DFT results

| crystal | space group | system | theory | remark | volume [Å³ per atom] | experimental value |
|---|---|---|---|---|---|---|
| LaZn2Sb | #123 | - | r2SCAN+SOC | - | 23.9 | - |
| Ga2AlP3 | #156 | - | PBEsol+D3(BJ) | - | 20.1 | - |
| Sb4Se3 | #166 | at 3 GPa | PET-OMat-S+D3(BJ) (machine-learned potential) | - | 25.6 | - |
| VNb | #65 | - | GGA-PBEsol | - | 15.3 | - |
| RhCu2Ga | #123 | - | HSE06 hybrid DFT | - | 12.9 | - |
| Lu2RhNi3 | #166 | - | PET-OMat-S (machine-learned potential) | - | 15.3 | - |
| ScHfMo4 | #216 | at 10 GPa | r2SCAN+SOC | - | 17.1 | - |
| CsOsF6 | #148 | +1.5% uniaxial strain along [1-100] | r2SCAN meta-GGA | doubtful: two programs disagree under PBEsol | 18.0 | - |
| Na8Se3O | #221 | - | GGA-PBEsol | - | 22.8 | - |
| NaCuHgGeSSe3 | #1 | - | GGA-PBEsol | - | 24.4 | - |
| In4AsP2Te | Cmmm | - | r2SCAN+SOC | - | 23.5 | - |
| TiV2C2 | #12 | - | PET-OMat-S (machine-learned potential) | - | 11.1 | - |
| TiCu2 | #63 | - | HSEsol | - | 12.8 | - |
| MgHgSe2 | #122 | -2% uniaxial strain along [001] | PET-OMat-S (machine-learned potential) | - | 28.7 | - |
| PtGe | #44 | - | HSE06 hybrid DFT | - | 18.9 | PtGe (Pnma): volume = 16.08 Å³/atom (diffraction) |
| RhPtO2 | R-3m | - | MACE-MPA-0 (machine-learned potential) | - | 12.4 | - |
| Ti6PdPt | #200 | - | HSE06 hybrid DFT | - | 15.8 | - |
| CuAgGa2S2Se2 | #1 | - | GGA-PBEsol | - | 21.1 | - |
| InAl2BSb4 | #156 | - | MACE-MPA-0 (machine-learned potential) | - | 28.5 | - |
| FeNiSi2 | #123 | - | mBEEF | - | 10.6 | - |
| Zr2Cu2GaAl | #187 | - | MACE-MPA-0 (machine-learned potential) | - | 16.7 | - |
| Ba3NiO4 | #167 | +2.4% uniaxial strain along [11-20] | rigid-ion Morse (force field) | - | 19.1 | - |
| TiRuZnSn | I-4m2 | - | PET-OMAD-S (machine-learned potential) | - | 15.6 | - |
| MgLa2GeO6 | R-3 | at 20 GPa | r2SCAN meta-GGA | - | 10.7 | - |
| Sr2PdO4 | #65 | - | r2SCAN meta-GGA | - | 16.7 | - |
| K2MgBrClI2 | Immm | - | GGA-PBEsol | - | 33.0 | - |
| Zr2CoIr3In2 | C222 | - | GGA-PBEsol | - | 16.4 | - |
| PbNbNO2 | #108 | - | r2SCAN meta-GGA | - | 14.1 | - |
| Y2Mn3NiGe4 | #21 | - | GGA-PBEsol | - | 16.0 | - |
| MoWSi4 | Cmmm | - | r2SCAN meta-GGA | - | 13.4 | - |
| AlP | P42/mnm | - | DFT-LDA | - | 21.0 | - |
| SnGeMo2O8 | #44 | - | r2SCAN meta-GGA | not the ground state | 11.1 | - |